Simulation summary

| Formula | Space group | Case | Method | Remark | Result | expt. |
|---|---|---|---|---|---|---|
| BiTiO3 | P4mm | - | DFT-PBEsol | - | density of states within about 0.4 eV of the Fermi energy 0.503 states/eV per atom | - |
| Suzuki-type Li6VCl8 | - | - | DFT-PBE | - | calculated largest energy gap near the Fermi level 2.985 eV; calculated HOMO-LUMO energy gap ΔE_HL 1.732 eV | - |
| ordered InP0.75Sb0.25 | I-42m | P(Sb)^× defect, vs. pure elements, 32 atoms/cell | MACE-MPA-0 (machine-learned potential) | - | formation enthalpy -0.2 eV | - |
| normal spinel lithium zinc chloride | - | - | SCAN | doubtful: it includes the strain energy of another functional's geometry | formation energy per atom -1.8 eV atom⁻¹ | - |
| GaAlPSb | R3m | Zn(Al) defect, on 1 of 7 sublattice sites | PBEsol+D3 | doubtful: it includes the strain energy of another functional's geometry | ΔE_sub 0.1 eV | - |
| titanium monoboride | Pnma | - | DFT-PBE | - | unit-cell edge length a 6.114 Å; unit-cell edge length b 3.053 Å; c 4.567 Å; density ρ 4.572 g/cc; average nearest-neighbor distance 2.082 Å; min. internuclear distance 1.811 Å | a = 6.14, c = 4.57 Å (polycrystal, Debye-Scherrer X-ray powder diffraction, on the paper's own axes), density = 4.56 g/cm³ (orthorhombic, theoretical density) |
| HfZr2Ni3Sn3 | Imm2 | - | PBE0 | - | calculated bandgap 1.3 eV | - |
| Ge3Sn2SiN8 | Pm | - | DFT-PBEsol | - | ΔH_mix relative to Ge3Si3N8 (P-6) and Ge3Sn3N8 (P-6) 48.33 meV per atom | - |
| RuRhAl2(110) slab | P4/mmm | slab thickness = 8.4 Å | DFT-r2SCAN | - | density of states within about 0.2 eV of the Fermi energy 0.485 states/eV per atom | - |
| ordered WS1.5Se0.5 | Cm | isolated sheet, 3-layer stack | PBE+D3(BJ) | - | cleaving energy 0.6 J/m^2 | - |
| Be5Hf | P6/mmm | - | DFT-r2SCAN | - | density of states within about 0.4 eV of the Fermi energy 0.204 states/eV per atom; polycrystalline shear modulus in the Voigt-Reuss-Hill approximation 130.2 GPa; VRH Young's modulus 295.1 GPa; elastic tensor component C11 278.2 GPa; elastic tensor component C12 84.01 GPa; elastic tensor component C13 46.08 GPa | - |
| Cs4PBr(11-20) slab | R-3m | slab thickness = 9.4 Å | DFT-PBE | - | surface energy γ 0.1 J/m^2 | - |